## Li$_2$AgPS$_4$ (space group I$\bar{4}$2m, no. 121)
optPBE-vdW results
volume: 20 Å³ per atom

## BaMgO$_2$ (space group P4/mmm, no. 123)
HSE06 results
volume: 17 Å³ per atom

## RuNiCu (space group P3m1, no. 156)
MACE-MPA-0 (machine-learned potential) results
volume: 12 Å³ per atom

## BeZnS$_2$ (space group R3m, no. 160), -0.8% biaxial strain in the (0001) plane
MS2 results
volume: 17 Å³ per atom

## AgAlS$_2$ (silver thioaluminate) (space group R$\bar{3}$m, no. 166), +1% biaxial strain in the (0001) plane
rev-vdW-DF2 results
volume: 20 Å³ per atom
expt.: unstrained AgAlS2 (P3m1): volume = 18.14 Å³/atom (diffraction)

## Ba2AgAu4Bi3 (space group P-4m2)
r²SCAN results
volume: 28 Å³ per atom

## ZrCrGe (space group I4/mmm, no. 139)
HISS results
volume: 16 Å³ per atom

## Cs2SeF2Br3Cl (space group Fmm2)
PBEsol results
volume: 31 Å³ per atom

## ZrNbMoRu (space group F$\bar{4}$3m, no. 216)
PBEsol results
volume: 16 Å³ per atom

## Zr$_2$Pt$_2$GaSb (space group I$\bar{4}$2d, no. 122), at 4 GPa
PET-MAD-S 1.6 (machine-learned potential) results
volume: 20 Å³ per atom

## Zn$_3$In$_2$Se$_6$ (space group R3, no. 146)
PBEsol+D3 results
volume: 24 Å³ per atom

## Pb4SSeTe2 (space group R3m)
r²SCAN results
volume: 31 Å³ per atom

## W2Al2S5O3 (space group P1)
PET-OMAD-S (machine-learned potential) results
volume: 15 Å³ per atom

## yavapaiite-type SrGeP$_2$O$_8$ (space group C2/m, no. 12), +0.5% uniaxial strain along [010]
r²SCAN results
volume: 12 Å³ per atom
expt.: unstrained SrGeP2O8 (C2/c): volume = 12.17 Å³/atom (293 K, diffraction)

## MgZr$_3$Ir$_2$NiAl$_2$ (space group Amm2, no. 38)
BEEF-vdW results
volume: 18 Å³ per atom

## Ti$_3$Ir$_2$CoAl$_3$ (space group P$\bar{6}$2m, no. 189)
LDA results
volume: 14 Å³ per atom